Simulation summary

At the r2SCAN0 level, BaCaTi2O6 (R3m) shows a theoretical smallest direct gap of 4.834 eV.
Experiment gives unstrained ZnS (sphalerite, F-43m) a band gap of 3.6 eV (at Γ). According to GW (G0W0@PBE), zinc-blende ZnS (+1.5% (110) biaxial strain) has a theoretical smallest direct gap of 3.202 eV.
At the revPBE level, Sr2PbZrO6 (P4/mmm) (at 1.5 GPa) shows a theoretical smallest direct gap of 1.282 eV.
According to HSE06@PBE, ordered Mg0.375Zn0.625O (P3m1) (+4.5% [11-20]/[0001] shear strain) has a theoretical smallest direct gap of 3.126 eV.
At the r2SCANh level, Sc2TaNbO8 (P2) shows a theoretical smallest direct gap of 5.041 eV.
At the DFT-PBE level, BaPbZr2O6 (Pmm2) shows a theoretical smallest direct gap of 3.626 eV.
When ZnS0.4Se0.6 (alloy, F-43m) is measured, the band gap is 2.83 eV (film, optical transmittance). At the DFT-PBE level, ordered ZnS0.4Se0.6 (I-4m2) (biaxially strained by +1.5% in the (100) plane, cell otherwise fixed) shows a theoretical smallest direct gap of 1.228 eV.
According to HSE06@PBE, Ag2AlGaTe4 (I-4) has a theoretical smallest direct gap of 1.497 eV.